DFT results

WMo (Fd-3m) by DFT (r2SCAN) -> E_form 0.0 eV/atom
cubic Co3Al (Fm-3m, no. 225) by DFT (r2SCAN) -> E_form -0.2 eV/atom
tetragonal NdMnSi (P4/nmm, no. 129) by DFT (r2SCAN) -> E_form -0.6 eV/atom
monoclinic Nd2NiMnO6 (P21/c, no. 14) by r2SCAN+U -> E_form -2.8 eV/atom
Rb3BS3 (P21/c) by DFT (r2SCAN) -> E_form -1.2 eV/atom
tetragonal GaOF (P41212, no. 92) by optB86b-vdW -> E_form -2.3 eV/atom
tetragonal Sc4AsS3 (I4/mmm, no. 139) by DFT (PBEsol) -> E_form -1.9 eV/atom
orthorhombic RhSi (Pnma, no. 62) by DFT (r2SCAN) -> E_form -0.8 eV/atom; vs measured: RhSi (P213): formation enthalpy = -122.17 kJ/mol
orthorhombic Rb3CoI5 (Pnma, no. 62) by r2SCAN+U+rVV10 -> E_form -1.3 eV/atom
hexagonal MoTe2 by r2SCAN+rVV10 -> E_form -0.3 eV/atom; vs measured: MoTe2 (P21/m): formation enthalpy = -84 kJ/mol (powder, 298.15 K, quoted from O'Hare and Hope)
tetragonal Sr3In2O5F2 (I4/mmm, no. 139) by DFT (r2SCAN) -> E_form -2.8 eV/atom
tetragonal Ta2CrB2 (P4/mbm, no. 127) by DFT (PBEsol) -> E_form -0.8 eV/atom
Zr3Al3C5 (P63/mmc) by DFT (r2SCAN) -> E_form -0.7 eV/atom
monoclinic K2Sn2S5 (C2/c, no. 15) by r2SCAN+rVV10 -> E_form -0.9 eV/atom
monoclinic CaNiAs2 (P21/m, no. 11) by DFT (r2SCAN) -> E_form -0.8 eV/atom
half-Heusler LiMgSb (F-43m) by DFT (r2SCAN) -> E_form -0.7 eV/atom
hexagonal Li5PS (P63/mmc, no. 194) by DFT (r2SCAN) -> E_form -1.1 eV/atom
orthorhombic K3PO4 (Pnma, no. 62) by DFT (r2SCAN) -> E_form -2.4 eV/atom; vs measured: formation enthalpy = -1950.2 kJ/mol (298.15 K)
tetragonal Sn3Ge (P-4m2, no. 115) by DFT (r2SCAN) -> E_form 0.0 eV/atom
orthorhombic Ta3NiB3 (Cmcm, no. 63) by DFT (r2SCAN) -> E_form -0.8 eV/atom
orthorhombic FeGaAl (Pmmm, no. 47) by DFT (r2SCAN) -> E_form -0.2 eV/atom
beta-BaHf(PO4)2 by DFT (r2SCAN) -> E_form -3.1 eV/atom
tetragonal BaCa2Ti2O7 (I4/mmm, no. 139) by DFT (r2SCAN) -> E_form -3.4 eV/atom
tetragonal YFe4Ge2 (P42/mnm, no. 136) by DFT (r2SCAN) -> E_form -0.3 eV/atom
cubic Au2TiAl (Fm-3m, no. 225) by OFR2 -> E_form -0.5 eV/atom
Sc3Se2S2 (C2/m) by DFT (r2SCAN) -> E_form -2.1 eV/atom
Ruddlesden-Popper Sr2TiO4 (I4/mmm) by DFT (r2SCAN) -> E_form -3.3 eV/atom; vs measured: formation enthalpy = -2287.4 kJ/mol (298 K)
hexagonal LaCo4B (P6/mmm, no. 191) by DFT (r2SCAN) -> E_form -0.1 eV/atom
orthorhombic GdGaO3 (Pnma, no. 62) by DFT (r2SCAN) -> E_form -2.9 eV/atom
B20 CrSi by DFT (r2SCAN) -> E_form -0.2 eV/atom; vs measured: formation enthalpy = -15 kcal/mol (298 K)
triclinic BiV5O10 (P1, no. 1) by r2SCAN+U -> E_form -2.3 eV/atom
MnCo3Si4 (R3) by DFT (r2SCAN) -> E_form -0.4 eV/atom